| Compound | Symmetry | System | observed | Functional | Cell volume per atom [Å3/atom] |
|---|---|---|---|---|---|
| K3NiO2 | P42/mnm | - | K3NiO2 (P41212): volume = 21.34 Å³/atom (diffraction) | DFT (PBEsol) | 21 |
| titanium platinum phosphide (TiPt5P) | P4/mmm | +2% equibiaxial strain in (001) | - | OFR2 | 15 |
| calcium copper oxide (CaCuO2) | P2_1/m | at a pressure of 2 GPa | - | DFT (PBEsol) | 12 |
| C12H4I4O2S4 | P-1 | +0.5% equibiaxial strain in (100) | unstrained C12H4I4O2S4 (P-1): volume = 17.76 Å³/atom (300 K, diffraction) | optPBE-vdW | 18 |
| Pd3WSSe4 | P3m1 | - | - | rev-vdW-DF2 | 20 |
| BeSe2 | Pnnm | at 4 GPa | - | r2SCAN-L | 17 |
| Cs4AsI | R-3m | P2/m order with 50% unlike pairs | - | PET-MAD-S 1.6 (machine-learned potential) | 59 |
| lanthanum iron carbide (LaFe2C2) | I4/mmm | - | - | AM05+U | 12 |
| SrPdCu4 | P-6m2 | -1.5% biaxial strain in the (0001) plane | - | DFT (PBEsol) | 15 |
| ordered InP0.5As0.5 | P-4m2 | - | - | GFN1-xTB (tight binding) | 27 |
| rock-salt mercury(II) selenide | - | NaCl-type starting structure | HgSe (F-43m): volume = 28.15 Å³/atom (diffraction) | OFR2 | 23 |
| C12H6N2O2S | P2_1/c | at a pressure of 4 GPa | C12H6N2O2S (P21/c) at ambient pressure: volume = 10.99 Å³/atom (120 K, diffraction) | rVV10 | 9 |
| Kr (krypton) | Fm-3m | at a pressure of 8 GPa | - | rVV10 | 28 |
| Fe4Pt6CoNi intermetallic | P4/mmm | at a pressure of 4 GPa | - | EAM (force field) | 13 |
| In2AlP3 | C2/m | +1.5% biaxial strain in the (001) plane | - | PET-OMAD-S (machine-learned potential) | 20 |
| ordered LaP0.8As0.2 | Immm | - | - | SevenNet-0 (machine-learned potential) | 28 |